Computed values

beta-NiZn (Pm-3m), -2.4% uniaxial strain along [001] by GGA-PBEsol -> density of states within about 0.2 eV of the Fermi energy 0.533 states/eV per atom, ⟨v$_{F}$⟩ 5.125 10⁵ m/s, stress along the uniaxial loading direction (positive for tension) 0.367 GPa
NbSSe, sheet by WC+SOC -> density of states within about 0.2 eV of the Fermi energy 0.916 states/eV per atom
orthorhombic AgAlOSe (Pmm2) by GGA-PBE -> density of states within about 0.2 eV of the Fermi energy 0.128 states/eV per atom
hcp Ag, +1.5% equibiaxial strain in (11$\bar{2}$0) by rVV10 -> density of states within about 0.2 eV of the Fermi energy 0.292 states/eV per atom, ⟨v$_{F}$⟩ 13.38 10⁵ m/s, average in-plane stress (σ$_{xx}$ + σ$_{yy}$)/2 (tensile > 0) 1.876 GPa
hexagonal AuNi$_{2}$Sn (P$\bar{6}$m2) by PW91 -> density of states within about 0.2 eV of the Fermi energy 0.573 states/eV per atom, ⟨v$_{F}$⟩ 4.321 10⁵ m/s
hexagonal Au$_{4}$Ge$_{3}$Si$_{3}$ (P$\bar{6}$m2) by rSCAN -> density of states within about 0.2 eV of the Fermi energy 0.397 states/eV per atom
A15 Ta$_{3}$Ge by optB88-vdW -> density of states within about 0.2 eV of the Fermi energy 1.119 states/eV per atom
tetragonal HfCoNiSi$_{2}$ (I$\bar{4}$m2), +0.5% axial strain in the [110] direction by GGA-PBEsol -> density of states within about 0.2 eV of the Fermi energy 0.673 states/eV per atom, spin polarization around the Fermi energy 4.09 %, largest local magnetic moment (spin contribution) 0.345 μ_B, elastic strain energy 0.097 meV/atom, stress along the uniaxial loading direction (positive for tension) 1.020 GPa
orthorhombic TiTaNbN$_{3}$ (Imm2), +0.5% axial strain in the [010] direction by r²SCAN -> density of states within about 0.2 eV of the Fermi energy 0.386 states/eV per atom, elastic strain energy 0.501 meV/atom, stress along the uniaxial loading direction (positive for tension) 3.074 GPa
Zr2VRu3Si3 (Amm2) by rSCAN -> density of states within about 0.2 eV of the Fermi energy 0.493 states/eV per atom, spin polarization around the Fermi energy 31.23 %, largest local magnetic moment (spin contribution) 1.551 μ_B
cubic MnLi$_{2}$Sn (Fm$\bar{3}$m) by PW91 -> density of states within about 0.2 eV of the Fermi energy 0.514 states/eV per atom, ⟨v$_{F}$⟩ 4.994 10⁵ m/s, spin polarization around the Fermi energy -43.88 %, largest local magnetic moment (spin contribution) 4.145 μ_B
Mo3SnS8, sheet by PBE+D3(BJ) -> density of states within about 0.2 eV of the Fermi energy 0.443 states/eV per atom
hexagonal CrSb (P6$_{3}$/mmc), external pressure of 7.5 GPa by PW91 -> density of states within about 0.2 eV of the Fermi energy 0.621 states/eV per atom, ⟨v$_{F}$⟩ 3.658 10⁵ m/s, spin polarization around the Fermi energy 19.99 %, largest local magnetic moment (spin contribution) 2.218 μ_B [experiment: CrSb (NiAs type, P63/mmc) at ambient pressure: ordered moment = 2.8 μB (for Cr, neutron diffraction)]
P4S3Se3 (Cm), +2.4% biaxial strain in the (001) plane by r²SCAN -> density of states within about 0.2 eV of the Fermi energy 0.106 states/eV per atom
hexagonal RhCo (P$\bar{6}$m2), +1% equibiaxial strain in (0001) by GGA-PBE -> density of states within about 0.2 eV of the Fermi energy 1.041 states/eV per atom, ⟨v$_{F}$⟩ 3.694 10⁵ m/s, spin polarization around the Fermi energy -29.80 %, largest local magnetic moment (spin contribution) 2.040 μ_B, elastic strain energy 2.955 meV/atom, average in-plane stress (σ$_{xx}$ + σ$_{yy}$)/2 (tensile > 0) 4.094 GPa
tetragonal LaIrGe$_{3}$ (I4mm), external pressure of 4 GPa by r²SCAN -> density of states within about 0.2 eV of the Fermi energy 0.286 states/eV per atom
cubic Ge$_{2}$Si (Fm$\bar{3}$m) by GGA-PBEsol -> density of states within about 0.2 eV of the Fermi energy 0.519 states/eV per atom, ⟨v$_{F}$⟩ 11.19 10⁵ m/s
monoclinic PdFe (C2/m) by optB86b-vdW -> density of states within about 0.2 eV of the Fermi energy 0.670 states/eV per atom, ⟨v$_{F}$⟩ 3.779 10⁵ m/s, spin polarization around the Fermi energy -60.35 %, largest local magnetic moment (spin contribution) 2.832 μ_B [experiment: PdFe (P4/mmm): ordered moment = 3.01 μB (powder, for Fe, neutron diffraction at room temperature)]
diamond-structure Pb (Fd$\bar{3}$m) by r²SCAN+rVV10 -> density of states within about 0.2 eV of the Fermi energy 0.242 states/eV per atom, ⟨v$_{F}$⟩ 9.042 10⁵ m/s, G$_{H}$ 9.62 GPa, Hill-averaged Young's modulus 26.22 GPa, elastic stiffness coefficient c$_{11}$ 39.51 GPa, elastic stiffness coefficient c$_{12}$ 28.20 GPa [experiment: Pb (Fm-3m): shear modulus = 5.5 GPa (293 K); Pb (fcc, Fm-3m): Young's modulus = 16 GPa (298 K)]
hexagonal YFeO$_{3}$ (P6$_{3}$/mmc), spin polarisation off by DFT-LDA -> density of states within about 0.2 eV of the Fermi energy 1.260 states/eV per atom
trigonal Si$_{2}$GeSn (P3m1), +0.8% equibiaxial strain in (11$\bar{2}$0) by GGA-PBEsol -> density of states within about 0.2 eV of the Fermi energy 0.212 states/eV per atom, elastic strain energy 1.047 meV/atom, average in-plane stress (σ$_{xx}$ + σ$_{yy}$)/2 (tensile > 0) 0.905 GPa
rhombohedral RuCu$_{2}$Al (R$\bar{3}$m), at the lattice parameters of AgCu$_{2}$Al by GGA-PBEsol -> density of states within about 0.2 eV of the Fermi energy 0.690 states/eV per atom
cubic Li$_{3}$Ga (Fm$\bar{3}$m) by PBE+SOC -> density of states within about 0.2 eV of the Fermi energy 0.370 states/eV per atom, ⟨v$_{F}$⟩ 8.435 10⁵ m/s
cubic perovskite BaMoO3 (Pm-3m) by LDA (VWN) -> density of states within about 0.2 eV of the Fermi energy 0.383 states/eV per atom